According to PET-MAD-S 1.6 (machine-learned potential), AlRh<sub>4</sub>TiZn<sub>2</sub> (space group P4/mmm) has a volume of 13.6 Å³ per atom. At the PET-OMat-S (machine-learned potential) level, Au2Zn3Cu3 (space group Pmmn) (2 + 2 superlattice) shows a volume of 14.4 Å³ per atom. At the EAM (force field) level, CoFe<sub>3</sub>PdPt (space group P2/m) ((2,2) superlattice) shows a volume of 12.4 Å³ per atom. According to r²SCAN, AgNb<sub>5</sub> (space group Cmmm) has a volume of 17.8 Å³ per atom. According to GGA-PBEsol, AuBa<sub>2</sub>Pt<sub>2</sub>Sr<sub>2</sub>Zn (space group P-6m2) ((2,2) superlattice) has a volume of 35.2 Å³ per atom. At the GGA-PBEsol level, GaIrLiNi (space group F-43m) shows a volume of 12.0 Å³ per atom. According to r²SCAN, PtCu3 (space group I4/mmm) has a volume of 12.5 Å³ per atom. Measurements on RuSb (Pnma) find a volume of 18.15 Å³/atom (diffraction). At the GGA-PBEsol level, RuSb (space group Pnma) shows a volume of 18.2 Å³ per atom. At the HSE12s level, AlPd<sub>2</sub> (space group I4/mcm) shows a volume of 14.7 Å³ per atom. At the r²SCAN level, SrCdSb2 (space group P4/nmm) shows a volume of 29.9 Å³ per atom. At the GGA-PBEsol level, ordered Mo<sub>0.5</sub>W<sub>0.5</sub> (space group P4/nmm) ((4,4) superlattice) shows a volume of 15.5 Å³ per atom. At the r2SCAN+D3(BJ) level, HfTe<sub>8</sub>Ti<sub>2</sub>Zr (space group P2/m) ((1,1) superlattice) shows a volume of 28.8 Å³ per atom. According to vdW-DF3-opt1, NbSSe (space group R3m) ((2,2) superlattice) has a volume of 20.1 Å³ per atom. According to PET-MAD-S 1.6 (machine-learned potential), BeCu<sub>2</sub>S<sub>2</sub>Se<sub>2</sub>Si (space group Amm2) ((1,1) superlattice) has a volume of 18.1 Å³ per atom. According to PET-OMat-S (machine-learned potential), In<sub>4</sub>PbSnSr<sub>2</sub>Zn<sub>2</sub> (space group P4mm) ((2,2) superlattice) has a volume of 28.1 Å³ per atom. According to MACE-MPA-0 (machine-learned potential), Y2InGaC2O2 (space group P3m1) (2 + 2 superlattice) has a volume of 15.2 Å³ per atom. At the GGA-PBEsol level, CsSrSb (space group P4/nmm) shows a volume of 46.3 Å³ per atom. At the BEEF-vdW level, AuCuHf<sub>2</sub>Sc<sub>4</sub> (space group Pmmm) ((2,2) superlattice) shows a volume of 20.9 Å³ per atom. According to BEEF-vdW, Al<sub>3</sub>HfZr (space group Cc) ((2,2) superlattice) has a volume of 18.4 Å³ per atom. According to r²SCAN, GaIrRuTi (space group R-3m) ((4,4) superlattice) has a volume of 14.1 Å³ per atom. According to GAM, BaOSrTe (space group P4/nmm) ((1,1) superlattice) has a volume of 31.5 Å³ per atom. According to GGA-PBEsol, AsGa<sub>2</sub>In<sub>2</sub>PSb<sub>2</sub> (space group P2) ((2,2) superlattice) has a volume of 27.6 Å³ per atom. At the r²SCAN level, CoNiInSb (space group Pmn21) shows a volume of 16.9 Å³ per atom. At the MACE-MPA-0 (machine-learned potential) level, NiS<sub>3</sub>Sr (space group P6<sub>3</sub>/mmc) shows a volume of 20.2 Å³ per atom. At the rev-vdW-DF2 level, AsBiGe<sub>2</sub>Se<sub>2</sub> (space group Cm) ((1,1) superlattice) shows a volume of 26.7 Å³ per atom. At the HSE level, Cu<sub>2</sub>Sc (space group Imma) shows a volume of 15.8 Å³ per atom. At the MACE-MPA-0+D3(BJ) (machine-learned potential) level, CsNiSe<sub>2</sub>Tl (space group Imm2) shows a volume of 28.3 Å³ per atom. According to r²SCAN, Cd<sub>2</sub>HgS<sub>4</sub>Zn (space group Pm) ((1,1) superlattice) has a volume of 24.0 Å³ per atom. According to r2SCAN+rVV10, SnZnTe2 (space group P63mc) has a volume of 33.2 Å³ per atom. At the HSE level, AuLaO<sub>2</sub> (space group P2/c) shows a volume of 18.3 Å³ per atom. At the PET-OMat-S (machine-learned potential) level, Hf2MnNi2 (space group Immm) shows a volume of 15.4 Å³ per atom. According to r²SCAN, HgSeTe<sub>2</sub>Zn<sub>2</sub> (space group C222) has a volume of 25.9 Å³ per atom.